DFT results

When rhombohedral MnSnO₃ (space group R3c) is calculated with GGA-PBEsol (remark: without LO-TO splitting), the highest-frequency Γ mode without LO–TO splitting is 620 cm⁻¹. We ran r²SCAN on HfZr3O8 (space group I-42m) (at 12 GPa) (remark: without LO-TO splitting) and found that its highest-frequency Γ mode without LO–TO splitting is 731 cm⁻¹. When LaYO3 (space group P3m1) (+2% biaxial strain in the (0001) plane) is calculated with GGA-PBEsol (remark: without LO-TO splitting), the highest-frequency Γ mode without LO–TO splitting is 493 cm⁻¹. When tetragonal ZnSe (space group P4/nmm) ((001) in-plane biaxial strain of +1.5%) is calculated with PBE+D3(BJ) (remark: without LO-TO splitting), the highest-frequency Γ mode without LO–TO splitting is 235 cm⁻¹. When unstrained ZnSe (zinc blende, F-43m) is measured, the highest zone-centre phonon is 205 cm⁻¹ (powder, 300 K, Raman scattering). We ran PBE+D3(BJ) on trigonal Sn₃S₅Se (space group P3m1) (remark: without LO-TO splitting) and found that its highest-frequency Γ mode without LO–TO splitting is 344 cm⁻¹. When trigonal CaMg₂Bi₂ (space group P3̄m1) is calculated with GGA-PBEsol (remark: without LO-TO splitting), the highest-frequency Γ mode without LO–TO splitting is 233 cm⁻¹. When trigonal ordered InSe₀.₅S₀.₅ (space group P3̄m1) is calculated with PET-OMAD-S+D3(BJ) (machine-learned potential) (remark: without LO-TO splitting), the highest-frequency Γ mode without LO–TO splitting is 287 cm⁻¹. We ran PET-OMAD-S (machine-learned potential) on tetragonal WCu (space group P4/mmm) (under biaxial strain of -3% in the (001) plane, other dimensions fixed) (remark: without LO-TO splitting) and found that its highest-frequency Γ mode without LO–TO splitting is 264 cm⁻¹. When rhombohedral ZrSiC₂ (space group R3m) is calculated with GGA-PBEsol (remark: without LO-TO splitting), the highest-frequency Γ mode without LO–TO splitting is 764 cm⁻¹. We ran PET-MAD-S 1.6 (machine-learned potential) on tetragonal ordered CaMo₀.₅W₀.₅O₄ (space group I4̄) (remark: without LO-TO splitting) and found that its highest-frequency Γ mode without LO–TO splitting is 913 cm⁻¹. We ran GGA-PBEsol on cubic HfNF (space group F4̄3m) (remark: without LO-TO splitting) and found that its highest-frequency Γ mode without LO–TO splitting is 549 cm⁻¹. When trigonal YLuO₃ (space group P3m1) is calculated with GGA-PBE (remark: without LO-TO splitting), the highest-frequency Γ mode without LO–TO splitting is 503 cm⁻¹. We ran GGA-PBE on TiSi (space group F-43m) (at 12 GPa) (remark: without LO-TO splitting) and found that its highest-frequency Γ mode without LO–TO splitting is 388 cm⁻¹. When La6AgIn (space group P-6m2) is calculated with GGA-PBEsol (remark: without LO-TO splitting), the highest-frequency Γ mode without LO–TO splitting is 135 cm⁻¹. We ran r²SCAN on TaNbC2 (space group P-6m2) (remark: without LO-TO splitting) and found that its highest-frequency Γ mode without LO–TO splitting is 736 cm⁻¹. When K2NiF4-type Sr₂ZrO₄ is calculated with rigid-ion Morse (force field) (remark: without LO-TO splitting), the highest-frequency Γ mode without LO–TO splitting is 916 cm⁻¹.